Computed values

| compound | symmetry | case | measured | theory | remark | result |
|---|---|---|---|---|---|---|
| (0001) ScPt₂Zn₂Ga₂ surface | R-3m, #166 | 20.7 Å film | - | LDA | - | electron work function 4.15 eV |
| Ta₃NiS₆ | P6₃22, #182 | - | - | PBEsol | - | average DOS within approximately ±0.4 eV of the Fermi level 0.509 states/eV per atom; DOS spin polarization near EF 0.31 %; largest single-site spin moment (m_max) 0.678 μ_B |
| TiSn2S2Se4 | Cm | I substituting for Se (site 1 of 4), 1 in 12 | - | r2SCAN+D3(BJ) | - | a 14.00 angstrom; unit cell dimension b 3.696 angstrom; c 9.050 angstrom; avg. dopant–NN distance (3 neighbors) 3.037 angstrom; atomic volume change ΔΩ/Ω0 3.017 % |
| Na2ZnSiSe4 | I-4 | (100) surface, 16.6 Å film | - | PBEsol | - | surface energy σ 0.28 J/m² |
| (010) Pd₅Se surface | C2/m, #12 | 8.7 Å film | - | r2SCAN+D3(BJ) | - | average DOS within approximately ±0.2 eV of the Fermi level 0.855 states/eV per atom |
| (11-20) Ru₅Pt surface | P-6m2, #187 | 6.8 Å film | - | r²SCAN | - | electron work function 4.63 eV |
| (100) TiAuAl surface | I4mm, #107 | 8.8 Å film | - | AM05 | - | average DOS within approximately ±0.2 eV of the Fermi level 0.833 states/eV per atom |
| Ge6Si9Sb | P1 | middle pair | - | GFN1-xTB (tight binding) | doubtful: the cell, or its vacuum, may be too small for this result | binding energy Eb of the defect pair (negative for attraction) 0.447 eV |
| Eu₃B₂O₆ | R-3c, #167 | neutral V_Eu, 44-atom cell, from the pure elements | - | SevenNet-0 (machine-learned potential) | - | E_form 1.45 eV |
| MnCoSn₄ | - | (100)-oriented film, about 10 Å thick | - | PBEsol | - | average DOS within approximately ±0.2 eV of the Fermi level 0.712 states/eV per atom; DOS spin polarization near EF -14.13 %; largest single-site spin moment (m_max) 3.115 μ_B |
| In2AlP3 | Cmc21 | (110) surface, 4.0 Å film | - | PBEsol | - | conduction band minimum below the vacuum level 3.55 eV |
| TlCr₅S₈ | C2/m, #12 | neutral V_Cr (site 2 of 3), 28-atom cell | - | HSE06 | not the ground state; doubtful | computed maximum bandgap in the neighbourhood of the Fermi energy 0.788 eV; computed HOMO-LUMO energy gap ΔEHL 0.115 eV |
| Zr₆N₇Br | R3, #146 | middle pair | - | r²SCAN | doubtful: the cells may differ in a second way, such as a distortion that only some of them made, so their differences needn't come from the stated change | binding energy Eb of the defect pair (negative for attraction) -3.936 eV |
| Bi₆O₈ICl | I4/mmm, #139 | - | - | r²SCAN | - | formation energy from the elements -1.32 eV/atom |
| Sb₆Se₆TeS₂ | Cm, #8 | - | - | MACE-MPA-0+D3(BJ) (machine-learned potential) | - | bulk elastic modulus 33 GPa |
| Zr₃AlC₂ MAX phase | - | Sc_Zr (3-fold site), 16.7% Sc | - | r²SCAN | - | a 3.328 angstrom; c 20.07 angstrom; avg. dopant–NN distance (3 neighbors) 2.273 angstrom; atomic volume change ΔΩ/Ω0 0.237 % |
| TaVN | P3m1, #156 | - | - | optB88-vdW | - | average DOS within approximately ±0.4 eV of the Fermi level 0.542 states/eV per atom |
| BaLaNiBiO₆ | Cm, #8 | neutral Bi_La, 40-atom cell, from the pure elements | - | WC | doubtful: it includes the strain energy of another functional's geometry | E_form 5.79 eV |
| MoTe2 | - | sheet | - | HSE06 | - | VBM depth below vacuum 5.27 eV |
| ScNb₂Al | P4/mmm, #123 | Zr_Sc, 1 in 8 | - | BEEF-vdW | doubtful: it includes the strain energy of another functional's geometry | energy of substitution -0.09 eV |
| ScRu3Sn2 | P-3m1 | (10-10) surface, 3.9 Å film | - | HSE06 | - | average DOS within approximately ±0.2 eV of the Fermi level 0.577 states/eV per atom |
| CsCl-type TmCd | Pm-3m, #221 | - | a = 3.66 Å | PBEsol | - | a 3.700 angstrom |
| ZrNi₅B₂ | Immm, #71 | - | - | vdW-DF3-opt2 | - | average DOS within approximately ±0.2 eV of the Fermi level 0.429 states/eV per atom |
| ZrTi2Te6 | P-31m | sheet, 1 layer | - | HSE06 | - | average DOS within approximately ±0.2 eV of the Fermi level 0.263 states/eV per atom |
| RuPdGaAl | Pmmm, #47 | Hg_Ga, 1 in 8 | - | r²SCAN | - | average DOS within approximately ±0.4 eV of the Fermi level 0.266 states/eV per atom |
| (010) Be₂HgZnSe₄ surface | Cm, #8 | 3.9 Å film | - | HSE06 | - | VBM depth below vacuum 6.66 eV |
| NiSbO₄ | I4₁md, #109 | - | - | HISS | doubtful | computed bandgap 1.13 eV |
| HfTiPd₄Al₂ | P-6m2, #187 | - | - | r2SCAN+D3(BJ) | - | average DOS within approximately ±0.2 eV of the Fermi level 0.600 states/eV per atom |
| Ti2MnFe | P4/mmm | - | - | PBEsol | - | net spin moment 0.13 μB per atom |
| CoPt₃ | P4/mmm, #123 | - | CoPt3 (Pm-3m): ordered moment 1.64 μB (for Co, polarized neutron diffraction) | r²SCAN | - | average DOS within approximately ±0.2 eV of the Fermi level 0.854 states/eV per atom; average Fermi velocity 4.742 10⁵ m/s; DOS spin polarization near EF -39.88 %; largest single-site spin moment (m_max) 2.225 μ_B |
| CrMoF₆ | R-3, #148 | neutral Mo_Cr, 32-atom cell | - | LDA | - | total magnetic moment per cell 24 μ_B; largest single-site spin moment (m_max) 2.919 μ_B |
| Ti₃IrRh₂ | P4/mmm, #123 | Nb_Ti (next to 8 Rh and 4 Ti), 1 in 12 | - | HISS | - | average DOS within approximately ±0.4 eV of the Fermi level 0.579 states/eV per atom |